First-principles data

MnFePd3Ni3 in Amm2, biaxial ε∥ = +3%, (001) plane by PET-OMat-S (machine-learned potential) -> atomic volume 13.4 Å³ per atom
WReTe4 in P-6m2 by rev-vdW-DF2 -> atomic volume 25.6 Å³ per atom
delta-niobium nitride by AM05 -> atomic volume 10.7 Å³ per atom [experiment: volume 10.57 Å³/atom (diffraction)]
sodium carbide (NaC) in I41/acd by SevenNet-l3i5 (machine-learned potential) -> atomic volume 18.2 Å³ per atom [experiment: volume 18.29 Å³/atom (diffraction)]